We ran HSE06 hybrid DFT on zinc-blende ZrC and found that its calculated energy gap is 1.1 eV.
We ran r2SCAN meta-GGA on Pb3HgTe4 (space group R3m) and found that its calculated min. direct gap is 0.849 eV.
When tetragonal CdCoO3 (space group P4/mmm) (at a pressure of 4 GPa) is calculated with DFT (PBEsol), the near-Fermi-level density of states (DOS, window half-width ≈ 0.2 eV) is 0.608 states/eV per atom, the spin polarization near EF is -73.78 % and the largest local magnetic moment (spin contribution) is 1.650 Bohr magnetons.
We ran vdW-DF-C09 on cubic Ca2ZrSnO6 (space group Fm-3m) and found that its calculated min. direct gap is 3.743 eV.
When tetragonal TaMoO4 (space group I4_1md) is calculated with PET-OMat-S (machine-learned potential) (remark: doubtful: it relaxed to a cell whose proportions differ from the given one's by over 8%), the minimum optical phonon frequency ω_min at the Γ point (imaginary modes negative) is 104.2 cm-1.
When an isolated sheet of PbSb2Se2Te2 is calculated with DFT (PBE), the average in-plane Young's modulus Y2D is 74.12 N/m.
We ran MACE-MPA-0 (machine-learned potential) on rhombohedral TiSn3S8 (space group R-3m) and found that its ΔEf is -0.6 eV per atom.
We ran r2SCAN meta-GGA on Ru (remark: doubtful) and found that its near-Fermi-level density of states (DOS, window half-width ≈ 0.2 eV) is 0.757 states/eV per atom.
We ran DFT (PBEsol) on C15 TaV2 (space group Fd-3m) (+1% uniaxial strain along [001]) and found that its cell volume per atom is 15 Å3/atom. In the lab, unstrained TaV2 (Fd-3m) shows a volume of 15.29 Å³/atom (diffraction).
We ran DFT (PBE) on monoclinic Nb5O12 (space group C2) (biaxially strained by +0.8% in the (100) plane) and found that its maximum first-shell Nb–neighbour separation r_max is 2.207 Å and its out-of-plane strain ε⊥ for the (100) orientation is -0.717 %.
When trigonal GaB3N2P2 (space group P3m1) is calculated with DFT (PBEsol), the calculated energy gap is 0.5 eV.
We ran DFT-LDA on orthorhombic Cd2ZnSeTe2 (space group Imm2) (biaxially strained by +2% in the (100) plane) and found that its cell volume per atom is 30 Å3/atom.